Calculated properties

r2SCAN with independent particles and HSE06's gap gives Y3Sc2Ga3O12 garnet (gap: HSE06, wavelength: 589, thickness: 500) a spread of the absorption onset energy E_onset between polarisations of 0.00 eV, an α(589 nm) of 0.00 per μm, a maximum theoretical power conversion efficiency (PCE) of a solar absorber layer 500 nm thick of 0.0 %, a high-frequency dielectric constant ε∞ in the independent-particle approximation of 3.62 and an Abbe's number of 47.3. r²SCAN gives the (100) surface of ZnTiN2 [Pna21] a γ_surf of 1.73 J/m². r²SCAN predicts that the (010) surface of SrP2 [P21/c] has a valence band maximum below the vacuum level of 2.94 eV. r²SCAN predicts that IrMoTi3(110) [I4mm, #107] has a γ_surf of 2.17 J/m². HSE gives BaAl2O4 [P6322] a calculated band gap of 5.64 eV. As measured, BaAl2O4 (P63) has an optical gap of 6.5 eV (roughly, at 10 K, by ultraviolet excitation spectroscopy, on a powder). r²SCAN gives ZnGa2SnO6 [R3] a volumetric mass density of 6.65 g/cm³, a ΔE vs. competing phases of 88 meV atom⁻¹ and an E_coh of 4.59 eV/atom. r²SCAN gives TiHfN2 [R-3m, #166] a surface energy γ of the lowest-energy face in its most stable termination at the nitrogen-rich limit of 1.56 J/m² and a Φ (lowest-energy face, lowest-energy termination, N-rich limit) of 2.35 eV. r2SCANh predicts that Ta16HfAl7O48 [Fmmm, #69] has an average volume per atom of 10.8 Å³ per atom. r²SCAN predicts that Zr2Se(201) [Pnma, #62] has a γ_surf of 1.37 J/m². r²SCAN gives a manganese interstitial defect in Ni2ZrSi2 [I4/mmm, #139] (remark: with one Ni atom pushed out of its site) a ΔV_rel(Mn_i) of 18.7 Å³. HSE predicts that V4Sr4O11 [R-3m, #166] has a calculated smallest valence-to-conduction band separation at the same k-point of 2.14 eV. r²SCAN predicts that Co5SiB2(102) [I4/mcm, #140] has a vacuum work function of 4.86 eV. r²SCAN predicts that Ga4Mg2Nd(001) [Immm, #71] has a vacuum work function of 3.82 eV. r2SCAN+U predicts that KLi3FeC6O12 [R-3c, #167] has a volumetric mass density of 2.24 g/cm³ and a ΔE vs. competing phases of 61 meV atom⁻¹. r²SCAN gives MoPt2-type Pt2W a bulk elastic modulus of 316 GPa. r²SCAN predicts that the (20-1) surface of Sr3GaGe3 [C2/m] (remark: on (20−1), with the saddle 0.56 eV below the gas) has a r2SCAN H2O(g) dissociative chemisorption barrier of 0.00 eV. optB86b-vdW predicts that Hf3Te2 [I4/mmm] has a volumetric mass density of 10.73 g/cm³, a ΔE vs. competing phases of -14 meV atom⁻¹ and a total DOS at the Fermi energy of 0.47 per eV per atom. r²SCAN gives Ba2ZnS3 [Pnma] a calculated smallest valence-to-conduction band separation at the same k-point of 2.37 eV. When it is measured, the band gap is 3.18 eV (powder, optical absorption spectrum). r2SCAN+U predicts that orthorhombic Gd-123 has a volumetric mass density of 6.97 g/cm³, a ΔE vs. competing phases of 9 meV atom⁻¹ and a total DOS at the Fermi energy of 0.29 per eV per atom. r²SCAN predicts that Pt4Sr2SiAs2 [I-4m2, #119] has a shear modulus G of 24 GPa and a Young modulus of 66 GPa. r²SCAN gives Ga2ZnZr [P4/mmm, #123] a net spin moment of 0.00 Bohr magnetons per atom. r2SCAN+rVV10 predicts that AlYSe3 [P21/c, #14] has a bulk elastic modulus of 43 GPa. r2SCAN+rVV10 predicts that In2Ge2Te [R-3m, #166] has a bulk elastic modulus of 43 GPa. r²SCAN gives Cu6YSi2 [I4/mmm, #139] a net spin moment of 0.00 Bohr magnetons per atom. r2SCAN+rVV10 gives a neutral Se vacancy in Rh3InSnSe2 [R-3m] a net magnetic moment of the vacancy supercell relative to the pristine supercell of 0.00 Bohr magnetons. r2SCAN+rVV10 predicts that GaInAg2S4 [I-4, #82] has an elongation of the equilibrium crystal habit of 1.21, a flatness of the Wulff polyhedron of 1, a percentage area of the main crystallographic form in the equilibrium habit of 52 %, an average surface energy of the equilibrium crystal shape of 0.59 J/m², a formation energy of a 5 nm nanoparticle of -0.479 eV/atom and a degree of sphericity of the equilibrium crystal habit of 0.92. r²SCAN predicts that Ir3Fe [Pm-3m, #221] has a calculated band gap of 0.00 eV. r²SCAN gives In3Rh4Sc [Im-3m, #229] a volumetric mass density of 10.15 g/cm³, a ΔE vs. competing phases of 3 meV atom⁻¹, an E_coh of 4.85 eV/atom and a total DOS at the Fermi energy of 0.44 per eV per atom. r2SCAN+rVV10 gives terbium titanate [Fd-3m, #227] (remark: 4f levels left out) a calculated band gap of 3.30 eV. HSE predicts that BaZnCO3F2 [P63/m, #176] has a calculated band gap of 7.02 eV. r2SCAN+rVV10 gives Cu2CdGeTe4 [I-42m] a shear modulus G of 23 GPa and a Young modulus of 59 GPa. r2SCAN+rVV10 gives Cd8Sn8Sb4As12Br [P2] (no spin) a ΔEf of -0.08 eV/atom.